Calculated properties

Task: estimate the SevenNet-0 (machine-learned potential) result for hexagonal Pd3Sn (P6_3/mmc, No. 194).
Answer: volume per atom 16.6 Å^3/atom
In experiments on Pd3Sn (Pm-3m), the volume is 15.61 Å³/atom (diffraction).

Task: estimate the DFT (PBEsol) result for orthorhombic Mo3Ni5 (Pmm2, No. 25).
Answer: volume per atom 12.2 Å^3/atom

Q: What does r2SCAN meta-GGA give for orthorhombic Ir5Mo (Cmmm, No. 65)?
A: The lattice parameter a is 3.866 Å, the unit-cell edge length b is 11.56 Å, the c-axis length is 3.881 Å, the D_calc is 20.24 g/cc and the avg. NN distance r_NN is 2.695 Å.

Task: estimate the PET-MAD-S 1.6 (machine-learned potential) result for rhombohedral Al5As4Ga3N4 (R3m, No. 160) (remark: without LO-TO splitting).
Answer: ω_max(Γ) 770 cm⁻¹